First-principles data

CoCrMoO$_6$ (P$\bar{4}$2$_1$m) was studied in DFT (r2SCAN), where its volume equals 10 Å³/atom.
Within vdW-DF-cx, Ca$_3$Bi$_2$Br$_6$ (R$\bar{3}$m) is found to have an energy of formation of -1.7 eV/atom.
ZrNiSi (Pnma) was studied in DFT (r2SCAN), where its energy of formation equals -0.9 eV/atom.
Sm2AgIn3 (P3m1) was studied in the Hubbard-I limit (on PBEsol, with multiplets scaled to measurement), where its height of the empty 4f level above the Fermi level equals 0.75 eV and its valence of the lanthanide in the Hubbard-I limit equals 3.
Within DFT (r2SCAN), Na$_3$GdO$_2$(O$_2$) (P6$_3$/mmc) is found to have a calculated least direct gap of 2.87 eV.
Within r2SCAN+U, MnFeO$_4$ (Pmn2$_1$) is found to have an energy of formation of -1.5 eV/atom.
Within DFT-PBE, HfSeS (Pnma) is found to have a density of 5.64 g/cm³, an energy above competing phases of -1 meV/atom and a cohesive energy of 5.49 eV/atom.
Within r2SCAN+rVV10, FeCH3PO3·H2O (Pc) is found to have an energy of formation of -1.2 eV/atom.